Calculated properties

## O1-NiO2 (P-3m1)
r2SCAN+rVV10 results
rigidity modulus: 54 GPa
modulus of elasticity: 134 GPa

## B2 LiHg
r2SCAN+rVV10 results
rigidity modulus: 21 GPa
modulus of elasticity: 53 GPa

## LiAlW7Si13N28 (R3, No. 146)
r2SCAN meta-GGA results
rigidity modulus: 65 GPa
modulus of elasticity: 162 GPa

## Cu4ZnS5 (P3m1, No. 156)
r2SCAN meta-GGA results
rigidity modulus: 27 GPa
modulus of elasticity: 73 GPa

## cubic HfV2O7 (Pa-3, No. 205)
r2SCAN+U results
rigidity modulus: 34 GPa
modulus of elasticity: 89 GPa
experimental value: HfV2O7 (Pa-3): Young's modulus = 73 GPa (film, nanoindentation)

## MgSc2S4 thiospinel
r2SCAN meta-GGA results
rigidity modulus: 29 GPa
modulus of elasticity: 78 GPa

## AlBO3 (C2/m)
r2SCAN meta-GGA results
rigidity modulus: 188 GPa
modulus of elasticity: 452 GPa

## LiBiTe2 (Fd-3m)
r2SCAN+rVV10 results
rigidity modulus: 21 GPa
modulus of elasticity: 52 GPa

## BeAlF5 (C2/c)
r2SCAN meta-GGA results
rigidity modulus: 39 GPa
modulus of elasticity: 93 GPa

## ScSi (Pnma, No. 62)
r2SCAN meta-GGA results
rigidity modulus: 80 GPa
modulus of elasticity: 193 GPa

## Co3RhSn3Ge3Te6 (R-3, No. 148)
r2SCAN meta-GGA results
rigidity modulus: 58 GPa
modulus of elasticity: 141 GPa

## MgPdF6 (Pn-3, No. 201)
DFT-LDA results
rigidity modulus: 29 GPa
modulus of elasticity: 74 GPa

## ordered Cu10Ge1.5Si1.5 (R3m, No. 160)
r2SCAN meta-GGA results
rigidity modulus: 54 GPa
modulus of elasticity: 145 GPa

## Li2AuTaTe4 (C2/m, No. 12)
r2SCAN meta-GGA results
rigidity modulus: 15 GPa
modulus of elasticity: 40 GPa

## LaWN3 (R3c)
r2SCAN meta-GGA results
rigidity modulus: 57 GPa
modulus of elasticity: 155 GPa

## γ-InSe (R3m)
r2SCAN+rVV10 results
rigidity modulus: 16 GPa
modulus of elasticity: 40 GPa